Computed values

Cd3Se2Te (space group P63mc); PET-OMAD-S+D3(BJ) (machine-learned potential); volume per atom 29.1 Å³ per atom
CoGe (space group F-43m); PET-OMat-S (machine-learned potential); volume per atom 18.2 Å³ per atom
AlB2-type VB2 (space group #191), +0.8% [1-100] uniaxial strain; GGA-PBEsol; volume per atom 7.7 Å³ per atom [observed: unstrained VB2 (P6/mmm): volume 7.93 Å³/atom (295 K, diffraction)]
GeSnSi2O8 (space group #143); GGA-PBE; volume per atom 18.7 Å³ per atom
wurtzite ZnSe (space group #186); PBE+D3(BJ); volume per atom 22.7 Å³ per atom [observed: volume 22.39 Å³/atom (diffraction)]
gamma-InSe (space group #160); PBE+D3(BJ); volume per atom 29.3 Å³ per atom
intermetallic RuRh2CoAl4 (space group #99), biaxially strained by -1.5% in the (001) plane; MACE-MPA-0 (machine-learned potential); volume per atom 12.9 Å³ per atom
zinc-blende HfC; rev-vdW-DF2; volume per atom 15.8 Å³ per atom
In3Al3P2Sb4 (space group #156), at a pressure of 2 GPa; r²SCAN; volume per atom 28.1 Å³ per atom
2H-AlCuO2 (space group #194), at a pressure of 3 GPa; GGA-PBE; volume per atom 10.2 Å³ per atom [observed: AlCuO2 (P63/mmc) at ambient pressure: volume 9.99 Å³/atom (diffraction)]
V2O3 (space group R-3m), -1.6% biaxial strain in the (0001) plane; GGA-PBEsol; volume per atom 18.4 Å³ per atom [observed: unstrained V2O3 (R-3c): volume 9.86 Å³/atom (diffraction)]
B4 MgO; rigid-ion Morse (force field); volume per atom 12.1 Å³ per atom [observed: MgO (Fm-3m): volume 9.34 Å³/atom (296 K, diffraction)]